cubic Si3V (Pm-3n)
functional: PBEsol
density ρ: 4.245 g/cm^3
average nearest-neighbor distance ⟨dNN⟩: 2.434 angstrom
lattice parameter a: 4.729 angstrom
average Si-site bond length (14 nearest neighbors): 2.748 angstrom

monoclinic As2In8P3Sb3 (Pm), -3% biaxial strain in the (100) plane
functional: PBEsol
average volume per atom: 28.2 Å3/atom

4H-zinc monosulfide (P63mc), started as P63mc (form 1)
functional: PBE
theoretical min. direct gap: 2.052 eV
experimental value: band gap = 3.85 eV (4H)

VHfS4 (P2/m)
functional: LDA
net magnetic moment μ: 0.14 μB/atom

tetragonal CaGe2Pd2 (I4/mmm)
functional: PBE
remark: doubtful: it includes the strain energy of another functional's geometry
heat of formation: -0.69 eV/atom

Ruddlesden-Popper barium orthoplumbate, +5.4% shear strain between [001] and [110]
functional: WC
theoretical electronic band gap: 1.18 eV
experimental value: unstrained Ba2PbO4 (tetragonal, I4/mmm): band gap = 1.7 eV (powder)

orthorhombic Ir2NiPtSi4 (Amm2)
functional: PBE
remark: doubtful: it includes the strain energy of another functional's geometry
heat of formation: -0.53 eV/atom

AlBiO3 (R-3), +2.4% biaxial strain in the (0001) plane, other dimensions held
functional: MACE-MPA-0+D3(BJ) (machine-learned potential)
lowest optical-branch frequency at the BZ center (negative for an imaginary mode): 97.11 cm⁻¹

anti-NiAs-type niobium(III) nitride
functional: r2SCAN+SOC
N(E) within ~0.2 eV of EF: 0.183 states/eV per atom
average vF: 4.542 10⁵ m/s

Cu2SnS3 (Cc), -1.2% biaxial strain in the (001) plane
functional: r2SCAN
lattice parameter a: 6.561 angstrom
b lattice parameter: 11.36 angstrom
c lattice constant: 6.709 angstrom
density ρ: 4.811 g/cm^3
average nearest-neighbor distance ⟨dNN⟩: 2.302 angstrom
shortest Cu nearest-neighbour distance: 2.277 angstrom
experimental value: Cu2SnS3 (Cc): a = 6.653, b = 11.537, c = 6.665 Å (single crystal, single-crystal X-ray diffraction, on the paper's own axes); unstrained Cu2SnS3 (monoclinic, Cc): density = 4.708 g/cm³ (single crystal, X-ray density)

Ca2ZrPbO6 (Fm-3m)
functional: PBE
remark: doubtful
conduction-band effective mass: 0.38 m₀

Cd2ZnCl6 (P-3m1)
functional: PET-OMAD-S+D3(BJ) (machine-learned potential)
average volume per atom: 22.1 Å3/atom

cubic NbZn2 (Fd-3m)
functional: PBEsol
average volume per atom: 14.5 Å3/atom
experimental value: NbZn2 (P63/mmc): volume = 15.02 Å³/atom (diffraction)

trigonal GaN3ScY (P3m1)
functional: PBEsol
lowest optical-branch frequency at the BZ center (negative for an imaginary mode): 63.59 cm⁻¹

monoclinic In5N6Sc (Cm)
functional: PET-MAD-S 1.6 (machine-learned potential)
average volume per atom: 15.4 Å3/atom

Co2Al3 (R-3m)
functional: EAM (force field)
remark: doubtful: it relaxed to a cell whose proportions differ from the given one's by over 8%
average volume per atom: 14.2 Å3/atom